Computed values

Crystal & Space group & System & Functional & Theoretical energy band gap [eV] & experiment \\
\hline
Cd4S3Se & Cm & at 2 GPa & HSE06@PBE & 1.81 & - \\
InAlN2 & P3m1 & - & DFT (PBE) & 0.67 & Al0.5In0.5N (alloy, wurtzite, P63mc): optical gap 2.56 eV (film, sputtered on sapphire, degenerate n-type 10^20-10^21 cm-3, Burstein-Moss shifted) \\
platinum diarsenide (PtAs2) & Pa-3 & - & HSE06+D3(BJ)-ATM & 0.73 & band gap 0.5 eV \\
NbSiC2 & P3m1 & - & optB88-vdW & 0.00 & - \\
perovskite potassium zinc trifluoride & Pm-3m & ε_[001] = -2.25%, uniaxial & r2SCAN meta-GGA & 4.52 & - \\
β-anhydrous magnesium chloride & - & biaxially strained by +0.5% in the (0001) plane & HSE06@PBE & 6.86 & unstrained MgCl2 (R-3m): band gap 9.2 eV \\
Cd4SiS6 & Cc & shear strain of +1.8% between the [010] and [100] directions & HSE06+D3(BJ) & 2.67 & unstrained Cd4SiS6 (monoclinic, Cc): band gap 2.75 eV \\
MoZrGeSi3 & Amm2 & - & r2SCAN meta-GGA & 0.00 & - \\
hafnium(IV) oxide (HfO2) & P4_2/nmc & biaxially strained by -3% in the (110) plane & DFT-LDA & 4.24 & unstrained HfO2 (phase not stated): band gap 5.8 eV \\
MoWN2 & Pmm2 & biaxially strained by -3% in the (100) plane & LDA (VWN) & 0.00 & - \\
NbRu & Pm-3m & on the lattice of HfRu & DFT (PBE) & 0.00 & - \\
Sn3PO4F3 & R3 & +1.6% uniaxial strain along [1-100] & HSE06@PBE & 4.80 & unstrained Sn3PO4F3 (R3): band gap 4.31 eV (powder, 295 K, diffuse reflectance) \\
PtHfSe2Te2 & P2/m & - & DFT (PBE) & 0.00 & - \\
Zn4Se2TeS & Fmm2 & - & DFT (PBEsol) & 1.29 & - \\
Ti2BiKO6 & P4/mmm & - & MS2 & 2.31 & K0.5Bi0.5TiO3 (alloy, P4mm): optical gap 3.01 eV (ceramic, direct, (αhν)^2 plot, UV-visible Tauc plot) \\
LuCsS2O8 & C2/m & biaxially strained by +0.5% in the (100) plane & PBE+D3(BJ) & 5.56 & - \\